r2SCAN+rVV10 predicts that YHSe (P-6m2, No. 187) has an E_form of -1.7 eV per atom.

r2SCAN, for the best-conducting or the mean polarisation gives ZrMoSi (Pnma, No. 62) a first plasmon energy E_p (best-conducting or mean polarisation) of 19.77 eV.

DFT-r2SCAN predicts that TlAsSe2 (Cm, No. 8) has a calculated energy band gap of 0.3 eV.

DFT-r2SCAN gives Li6BaPd (Imm2) (no spin) a volume per atom of 25 Å^3/atom.

DFT-PBE gives Mo5Ge3 (I4/mcm) a density ρ of 9.48 g cm⁻³, a cohesive energy of the solid of 5.45 eV per atom and a DOS at the Fermi level of 0.58 per eV per atom.

DFT-HSE06 predicts that Ba(NO2)Cl (Pmmn, No. 59) has a calculated energy band gap of 3.7 eV.

DFT-r2SCAN predicts that calcite (CaCO3) has a highest zone-centre vibrational wavenumber excluding the longitudinal-optical (LO) shift of 1443 cm⁻¹, a position of the strongest Raman peak between 120 and 400 cm⁻¹ of 285 cm⁻¹, a dS/dΩ of the strongest Raman line within 120–400 cm⁻¹ of 43.4 10⁻⁹ per cm and steradian, a total Raman efficiency S_tot in the 120–400 cm⁻¹ window without LO lines of 54.0 10⁻⁹ per cm and steradian and an area of the dominant Raman band in the 120–400 cm⁻¹ window normalised to the whole-spectrum area of 43 %. As measured, CaCO3 (calcite, R-3c) has a highest zone-centre phonon of 1440 cm⁻¹ (powder, film, micro-Raman).

DFT-r2SCAN predicts that LiMgIrAl (F-43m, No. 216) has a bulk resistivity at room temperature of 9 μΩ·cm.

r2SCAN's bands with HSE06's correction to the gap (with spin-orbit coupling) gives Tl3VSe4 (I-43m, No. 217) (temperature: 600, doping: 21) a calculated band gap (+) or band overlap (−) with spin–orbit coupling of 2.28 eV.

DFT-r2SCAN predicts that MgHfOs2 (Fm-3m) has an E_form of -0.1 eV per atom.

DFT-r2SCAN gives NaB6 (Pm-3m, No. 221) a net magnetic moment μ of 0.0 μB/atom.

r2SCAN+rVV10 gives K2Te2 (P-62m) a density ρ of 3.31 g cm⁻³, an energy above the convex hull of competing phases of 22 meV per atom and a cohesive energy of the solid of 2.71 eV per atom.